Computed values

In₂MnFeO₆ [P6̄m2, No. 187]
functional: LDA
net magnetic moment: 0.86 μB/atom

B3Al2Sb5 [I-4m2]
functional: AM05
volume: 22.3 Å³/atom

ordered W₀.₆Mo₀.₄ [C2/m, No. 12], (010) plane strained biaxially by -1%
functional: PBE
lattice constant a: 12.97 Å
lattice constant b: 4.529 Å
lattice constant c: 2.724 Å
density: 15.58 g/cm³
mean distance to the nearest neighbour: 2.723 Å
shortest distance from Mo to its first shell of neighbours: 2.722 Å

Sb₃GaSe₂Te₄, two-dimensional structure
functional: PBEsol
ionization energy: 4.95 eV

TaMoGeSi₃ [Amm2, No. 38]
functional: PET-OMAD-S (machine-learned potential)
volume: 14.2 Å³/atom

RuFeSe₄ [P2/m, No. 10]
functional: MACE-MPA-0 (machine-learned potential)
shear modulus (Hill average): 75.14 GPa
Young's modulus (Hill average): 184.9 GPa
Poisson's ratio (Hill average): 0.230
longitudinal speed of sound in a polycrystal: 5.412 km/s
transverse speed of sound in a polycrystal: 3.203 km/s
elastic Debye temperature: 404.1 K

WS₃ (tungsten trisulfide) [P6/mmm, No. 191]
functional: r2SCAN
volume: 27.6 Å³/atom

ordered W₀.₅Mo₀.₅Se₃ [P4/mmm, No. 123]
functional: PET-OMAD-S (machine-learned potential)
volume: 29.1 Å³/atom

K₄SnS₄ [P4̄3m, No. 215], under biaxial strain of +1.5% in the (001) plane, other dimensions fixed
functional: PBEsol+D3(BJ)
mean electron effective mass: 0.43 m_e

hexagonal diamond Si [P63/mmc], +2.4% biaxial strain in the (0001) plane
functional: SCC-DFTB (tight binding)
volume: 21.1 Å³/atom
experimental value: unstrained Si (Fd-3m): volume = 20.02 Å³/atom (diffraction)

Nb₂V₂CN₃ [Cmmm, No. 65]
functional: r2SCAN
density of states within about 0.2 eV of the Fermi level: 0.547 states/eV per atom

TlGaSeTe [P6̄m2, No. 187]
functional: LDA
remark: doubtful: it includes the strain energy of another functional's geometry
formation energy: -0.21 eV/atom

C15 NbCo₂
functional: PBE
lattice constant a: 6.718 Å
density: 9.234 g/cm³
mean distance to the nearest neighbour: 2.512 Å
shortest distance from Nb to its first shell of neighbours: 2.785 Å
longest distance from Nb to its first shell of neighbours: 2.909 Å
experimental value: a = 6.755 Å (MgCu2 type)

PdNiSi₂ [Pmc2₁, No. 26], [100] axis strained uniaxially by -2.4%
functional: PBEsol
longest distance from Si to its first shell of neighbours: 2.682 Å
mean transverse strain: 1.022 %

Hf2ZrNb2N5 [R-3m]
functional: PW91
density of states within about 0.2 eV of the Fermi level: 0.373 states/eV per atom

CrSi₂ (chromium disilicide) [Fm3̄m, No. 225]
functional: PBE
lowest optical phonon at the zone centre (negative if imaginary): 258.3 cm⁻¹